Mg2ScNi9 (space group R-3m), (0001) biaxial strain, ε = +1%
functional: DFT (r2SCAN)
density of states within about 0.4 eV of the Fermi level: 0.894 states/eV per atom
spin polarisation near the Fermi level: -38.88 %
largest spin moment on one atom: 0.385 μB
energy relative to the unstrained cell: 2.250 meV/atom
mean in-plane stress, positive in tension: 2.937 GPa

Rb2Al2Se3S (space group Pm)
functional: TPSSh
theoretical band gap: 3.85 eV

TiPtAl2 (space group P4/mmm)
functional: DFT (r2SCAN)
energy of formation: -0.77 eV/atom

Ag2SiO3 (space group P212121), -1.6% uniaxial strain parallel to [010]
functional: DFT-PBEsol
mean electron mass: 0.59 m_e

Ti3Mo2Al (space group P4/mmm), at 8 GPa
functional: DFT (r2SCAN)
density of states within about 0.2 eV of the Fermi level: 0.942 states/eV per atom

La4Zn2Al (space group R-3m)
functional: SG4
density of states within about 0.2 eV of the Fermi level: 0.998 states/eV per atom

Sc4AuAg2Cd (space group R-3m), +3% [0001] uniaxial strain, lateral dimensions fixed
functional: hybrid DFT (HSE06)
density of states within about 0.2 eV of the Fermi level: 0.558 states/eV per atom

Ti2MoGe2Si4 (space group C222)
functional: SCAN
remark: doubtful: it includes the strain energy of another functional's geometry
energy of formation: -0.44 eV/atom

CeYAg4In2 (space group P4/mmm)
functional: DFT (r2SCAN)
remark: doubtful: it includes the strain energy of another functional's geometry
energy of formation: -0.36 eV/atom

Cd2HgS2Te (space group I-4m2)
functional: Stillinger-Weber (force field)
bulk modulus: 55 GPa

Cu2AlBO4 (space group I-4)
functional: vdW-DF2
volume: 10.4 Å³/atom

Pb3Mg3S2Se4 (space group P-3m1)
functional: DFT (LDA)
volume: 23.2 Å³/atom

KAuS2O8 (space group P-1)
functional: AK13
remark: doubtful
hole mass (harmonic mean over directions): 4.197 m_e

Co7Pt (space group Fm-3m), (001) biaxial strain, ε = +1%
functional: EAM (force field)
volume: 11.5 Å³/atom

CsVCl3 (space group P63/mmc)
functional: PET-OMat-S (machine-learned potential)
volume: 29.8 Å³/atom
experimental value: volume 27.28 Å³/atom (diffraction)

CdSn5Te6 (space group C2/m)
functional: BEEF-vdW
energy of formation: -0.29 eV/atom

HfSi5N8 (space group I-4), (001) biaxial strain, ε = +3%
functional: SCAN+rVV10
energy relative to the unstrained cell: 17.78 meV/atom
mean in-plane stress, positive in tension: 9.512 GPa

alpha-CF4 (space group C2/c), under an applied pressure of 1 GPa
functional: HSE06+D3
volume: 12.1 Å³/atom
experimental value: CF4 (C2/c) at ambient pressure: volume 13.28 Å³/atom (diffraction)

NbNi7 (space group Fm-3m)
functional: TM
remark: doubtful
energy of formation: -0.07 eV/atom

Sr2Cu2HgO2Se2 (space group I4/mmm)
functional: WC
remark: doubtful: it includes the strain energy of another functional's geometry
energy of formation: -1.13 eV/atom

NiGa4 (space group P3121)
functional: SevenNet-l3i5 (machine-learned potential)
lowest optical phonon at the zone centre (negative if imaginary): 39.27 cm⁻¹

Mo2Cr3C2 (space group C2/m), -1.2% uniaxial strain parallel to [100]
functional: MS-PBEl
remark: doubtful: the average over energy may be far from the value at the Fermi level itself, and can even change the other way
density of states within about 0.2 eV of the Fermi level: 0.685 states/eV per atom

AgCu8 (space group R-3)
functional: PET-OMat-S (machine-learned potential)
volume: 12.5 Å³/atom

Y3Co2Sn3 (space group C2/m), (001) biaxial strain, ε = -0.75%
functional: DFT (r2SCAN)
lattice constant a: 16.35 Å
lattice constant b: 4.322 Å
lattice constant c: 5.068 Å
density: 6.972 g/cm³
mean distance to the nearest neighbour: 2.719 Å
shortest distance from Sn to its first shell of neighbours: 2.495 Å

Ca2NiO3F (space group P4/nmm), constrained to the Sr2NiO3F lattice
functional: hybrid DFT (HSE06)
largest spin moment on one atom: 0.906 μB

YAuO2 (space group P63/mmc), +1.5% uniaxial strain parallel to [11-20]
functional: SCAN
mean electron mass: 0.40 m_e

B2AsBi (space group R3m), -1% uniaxial strain along [11-20]
functional: DFT-PBEsol
remark: doubtful: the gap is so narrow that the bands may be crossed or inverted
theoretical smallest direct gap: 0.174 eV

Sn2TiO4 (space group P42/mbc), (001) biaxial strain, ε = +3%
functional: DFT (r2SCAN)
strain normal to the (001) plane: -1.011 %

ScIn2AlGaN5 (space group Cm)
functional: PET-OMat-S (machine-learned potential)
energy of formation: -0.66 eV/atom

Fe2PtPdNi4 (space group P4/mmm)
functional: hybrid DFT (HSE06)
remark: doubtful: it includes the strain energy of another functional's geometry
energy of formation: -0.32 eV/atom

Ag2InGaS4 (space group I-42m)
functional: DFT (r2SCAN)
shear modulus (Hill average): 18.31 GPa
Young's modulus (Hill average): 50.19 GPa
elastic constant C11: 76.50 GPa
elastic constant C12: 59.24 GPa
elastic constant C13: 55.61 GPa

SiC (space group P3m1), -1% uniaxial strain parallel to [1-100]
functional: Vashishta (force field)
energy relative to the unstrained cell: 1.092 meV/atom
uniaxial stress, positive in tension: -3.371 GPa